Calculated properties

formula, space group, case, theory, remark, result, experiment
ordered Zr0.4Ti0.6, "R-3m, No. 166", -, PET-OMat-S (machine-learned potential), -, E_f 0.14 eV per atom, -
Rh-Ni-Sn compound Rh2NiSn, "Fm-3m, No. 225", -, PBEsol, -, mass per unit volume 11.11 g cm⁻³; mean nearest-neighbour (NN) spacing 2.650 Å; unit-cell edge length a 6.119 Å; mean distance between the nickel site and the 8 closest atoms 2.650 Å, a = 6.136 Å (diffraction)
Lu3NbO7, Cmcm, -, AM05, doubtful: it includes the strain energy of another functional's geometry, E_f -3.32 eV per atom, -
body-centered tetragonal Sn, "I4/mmm, No. 139", "-3.6% strain along the [100] axis, no transverse cell relaxation", PBEsol, doubtful, E(ε) − E(0) 7.935 meV per atom, -
yttrium manganese oxide (YMn2O4), "C2/c, No. 15", -1% (001) biaxial strain, SevenNet-0 (machine-learned potential), not the ground state, E(ε) − E(0) 1.493 meV per atom; mean in-plane stress σ_∥ (positive = tensile) -1.794 GPa, -
tungsten titanium tin sulfide (WTi2SnS8), "C2/m, No. 12", -, PBE, -, V/N 21.4 Å³/atom, -
SbNbF8, "Cmmm, No. 65", -, PBE+D3(BJ), -, calculated E_g (direct) 2.054 eV, -
ZnHgSeTe, "P3m1, No. 156", -1.5% (11-20) biaxial strain, Stillinger-Weber (force field), without LO-TO splitting, highest phonon wavenumber at q = 0 (without LO–TO splitting) 295 cm-1, -
tetragonal SnP, -, -1% (001) biaxial strain, PBE, -, lowest optical phonon frequency at Γ (imaginary shown as negative) 205.3 cm-1, -
aluminum gallium tungsten oxide (Al3Ga3WO12), "R3, No. 146", at a pressure of 9 GPa, PBEsol, -, unit-cell edge length a 8.636 Å; unit-cell edge length c 8.086 Å; mass per unit volume 6.352 g cm⁻³; mean nearest-neighbour (NN) spacing 1.869 Å; d_min(Al–first shell) 1.828 Å; d_max from Al to its first coordination shell 2.005 Å, -
Nb-Ru-Co-Al compound NbRuCoAl, "P4mm, No. 99", -, PBEsol, -, stiffness matrix element C13 160.0 GPa; stiffness matrix element C33 368.4 GPa; stiffness matrix element C44 73.96 GPa; Poisson's ratio (Voigt–Reuss–Hill average) 0.338; aggregate compressional wave velocity V_P 6.140 km s⁻¹; isotropic aggregate V_S 3.038 km s⁻¹, -
Co-Fe compound CoFe, "Amm2, No. 38", -2.4% (100) biaxial strain, PBEsol, -, unit-cell edge length a 4.029 Å; lattice constant b 2.718 Å; unit-cell edge length c 11.56 Å; mass per unit volume 9.032 g cm⁻³; mean nearest-neighbour (NN) spacing 2.348 Å; d_min(Co–first shell) 2.342 Å, "unstrained CoFe (phase not stated): density 8.3 g/cm³ (Permendur, nominal 50% Co)"
Mn-Zn compound MnZn3, "Pm-3m, No. 221", keeping the MnNi3 lattice, PBE, -, net spin moment 0.38 μ_B/atom, -
TiSi3O8, "P3, No. 143", at a pressure of 1.5 GPa, PBEsol, doubtful, effective mass of electrons 3.49 m0, -
CdHgTe2, P3m1, at 1 GPa, MACE-MPA-0+D3(BJ) (machine-learned potential), -, lowest optical phonon frequency at Γ (imaginary shown as negative) 20.39 cm-1, -
magnesium cadmium indium oxide (MgCdIn4O8), "F-43m, No. 216", -3% strain applied along the [110] axis, PBEsol, -, V/N 13.3 Å³/atom, -
ordered In0.5Al0.5P, "P-4m2, No. 115", -0.5% strain applied along the [001] axis, PBEsol, without LO-TO splitting, highest phonon wavenumber at q = 0 (without LO–TO splitting) 414 cm-1, -
calcium cadmium chloride (CaCdCl4), -, two-dimensional crystal, r2SCAN, -, conduction band minimum below the vacuum level 3.52 eV, -
hafnium tungsten selenide (HfWSe5), "I4mm, No. 107", at a pressure of 2 GPa, PET-OMat-S (machine-learned potential), -, V/N 38.7 Å³/atom, -
ZrSnS2Se2, "P2/m, No. 10", -, PBE+D3(BJ), without LO-TO splitting, highest phonon wavenumber at q = 0 (without LO–TO splitting) 309 cm-1, -
GeF4, -, two-dimensional crystal, PET-OMat-S (machine-learned potential), without LO-TO splitting, highest phonon wavenumber at q = 0 (without LO–TO splitting) 783 cm-1, -
PtAgCu2, R-3m, on the lattice of NiAgCu2, PBEsol, -, mean nearest-neighbour (NN) spacing 2.582 Å; mean distance between the platinum site and the 12 closest atoms 2.603 Å, -
Ge2SSe, P4/mmm, -, LDA, -, K_0 73 GPa, -
CaH12O6Br2, "P321, No. 150", +0.5% strain applied along the [0001] axis, PBEsol, -, average transverse strain -0.078 %, -
yttrium scandium indium nitride (YScInN3), "P3m1, No. 156", +1.5% (0001) biaxial strain, PBE, -, calculated E_g (direct) 2.107 eV, -
Nb-W compound NbW, "Pm-3m, No. 221", -, PBE, -, density of states within about 0.2 eV of the Fermi energy 0.621 states/eV per atom; average electron speed at the Fermi level 7.772 10⁵ m/s, -
BiSbS3, "P3m1, No. 156", -, rev-vdW-DF2, -, E_f -0.40 eV per atom, -
barium strontium titanium oxide (Ba2SrTi3O9), "Cmmm, No. 65", +2% (001) biaxial strain, r2SCAN, -, calculated band-gap energy 2.08 eV, -
hafnium zirconium titanium selenide (Hf2ZrTiSe8), "P-42m, No. 111", -, LDA, -, mass per unit volume 7.091 g cm⁻³; mean nearest-neighbour (NN) spacing 2.566 Å; unit-cell edge length a 6.389 Å; unit-cell edge length c 6.470 Å; Se-site bond distance averaged over the first neighbor shell 2.609 Å, -
B3NPAs, "P3m1, No. 156", -, LDA, -, E_f -0.23 eV per atom, -
ordered Zr0.25Ti0.75O2, "C222, No. 21", "-2.4% strain along the [001] axis, no transverse cell relaxation", GFN1-xTB (tight binding), -, E(ε) − E(0) 4.950 meV per atom; uniaxial tensile stress (negative in compression) -6.269 GPa, -
lead titanium tin oxide (PbTi2SnO6), "P4/mmm, No. 123", -, LDA, doubtful, effective mass of electrons 0.64 m0, -